crystal, symmetry, case, method, remark, result, lab value
CsKBr2, P-3m1, +1.5% biaxial strain in the (0001) plane, PET-OMat-S (machine-learned potential), -, "energy relative to the unstrained cell 1.248 meV/atom; mean in-plane stress, positive in tension 0.297 GPa", -
In3GaSe6, R3, -, PBE, doubtful, density of states within about 0.2 eV of the Fermi level 0.033 states/eV per atom, -
Pb4SSe2Te, C2/m, -, PBEsol, -, shortest distance from Se to its first shell of neighbours 3.050 Å; longest distance from Se to its first shell of neighbours 3.072 Å, -
hexagonal Li3P, P63/mmc, +0.5% biaxial strain in the (11-20) plane, MACE-MPA-0+D3(BJ) (machine-learned potential), -, volume 13.7 Å³ per atom, "unstrained Li3P (P63/mmc): volume = 14.63 Å³/atom (167 K, diffraction)"
SrAgSF, P4/nmm, uniaxially strained by -1.2% along [001], r2SCAN, -, calculated smallest direct gap 1.770 eV, -
BiSbSeTe2, -, atomically thin sheet, WC, -, calculated smallest direct gap 1.031 eV, -
CsFeTe2, C2/c, -, PBE, doubtful, electron effective mass 2.45 electron masses, -
strontium titanium oxide, Amm2, -, LDA, doubtful, volume 11.5 Å³ per atom, SrTiO3 (Pm-3m): volume = 11.91 Å³/atom (diffraction)